Simulation summary

| Compound | Symmetry | System | measured | Theory | V/N [Å^3/atom] |
|---|---|---|---|---|---|
| TaW2Ru | F-43m, #216 | - | - | vdW-DF | 16 |
| V5Ru | Cmmm, #65 | under biaxial strain of +0.75% in the (100) plane | - | HISS+SOC | 13 |
| AsSeCl | C2/m, #12 | - | - | rVV10 | 25 |
| Cu2Ga3 | P-3m1, #164 | - | - | PBEsol+D3(BJ) | 14 |
| PtAl | P4/nmm | - | - | OFR2 | 15 |
| half-Heusler TiPtGe | - | at 6 gigapascals | - | r²SCAN-L | 17 |
| Mg2LaCdP3 | P63/mmc, #194 | - | - | DFT-PBEsol | 23 |
| GaAl2N3 | P4/nmm, #129 | - | - | BLYP | 9 |
| ordered ZnTe0.75Se0.25 | Cm, #8 | - | - | DFT-PBEsol | 31 |
| In6WO12 | R-3, #148 | - | volume 12.19 Å³/atom (diffraction) | r²SCAN+D3(BJ)-ATM | 12 |
| Zn2GeSiN4 | I-42m, #121 | - | - | DFT-PBEsol | 11 |
| Cd2ZnS3 | Cmc21, #36 | - | - | PET-OMat-S (machine-learned potential) | 24 |
| SrCaPtAu | F-43m | - | - | DFT-r2SCAN | 24 |
| Na3Ag2AuF6 | C2/m, #12 | under biaxial strain of +0.8% in the (001) plane | - | DFT-r2SCAN | 15 |
| Cu6Zn2N | Fm-3m | - | - | r²SCAN-L | 12 |
| W2RuPt | P4/mmm | - | - | DFT-r2SCAN | 15 |
| Cu3PSe4 | I-42m | - | Cu3PSe4 (Pmn21): volume 20.39 Å³/atom (diffraction) | DFT-PBEsol | 20 |
| HfAg2Au | I4/mmm, #139 | - | - | WC | 18 |
| RbHS | Cmcm, #63 | at 6 gigapascals | - | PET-OMat-S+D3(BJ) (machine-learned potential) | 19 |
| PbSi4C3Ge2 | Cm, #8 | - | - | DFT-HSE06 | 15 |
| Cd3Mg2STe4 | R3m, #160 | - | - | DFT-HSE06 | 33 |
| Ca2AlTaO6 | Fm-3m | - | - | DFT-HSE06 | 11 |
| Mg2GeO4 | Fd-3m, #227 | at 3 gigapascals | Mg2GeO4 (Fd-3m) at ambient pressure: volume 10.01 Å³/atom (diffraction) | optB88-vdW | 10 |
| Ti5VAl2C4 | P-3m1, #164 | - | - | MACE-MPA-0 (machine-learned potential) | 12 |